Calculated properties

Crystal & Symmetry & experiment & Theory & Cell volume per atom [Å³/atom] \\
\hline
Mg₃Pd₂Hg & #123 & - & r²SCAN & 17.2 \\
V₂MoO₈ & #31 & V2MoO8 (Cmm2): volume 13.18 Å³/atom (diffraction) & r2SCAN+rVV10 & 12.9 \\
rocksalt RbCl & #225 & volume 35.63 Å³/atom (diffraction) & r2SCAN+rVV10 & 35.1 \\
La₄In₃Te & #221 & - & r²SCAN & 35.7 \\
Zn₂GeS₄ & #121 & - & r²SCAN & 21.2 \\
Cs₂ZnO₂ & #72 & - & r²SCAN & 22.7 \\
CsIrP & #129 & - & vdW-DF3-opt2 & 30.6 \\
Hf2IrPt4Au & P-62m & - & r²SCAN & 16.2 \\
MoSi2-type Hf2Cu & I4/mmm & volume 18.64 Å³/atom (diffraction) & r2SCAN+rVV10 & 18.3 \\
Ba5Cd4Zn6O15 & C2/m & - & LDA & 13.7 \\
B₄O₅S & #11 & - & r2SCAN+rVV10 & 12.2 \\
BaRu₄B₄ & #86 & - & GGA-PBE & 13.2 \\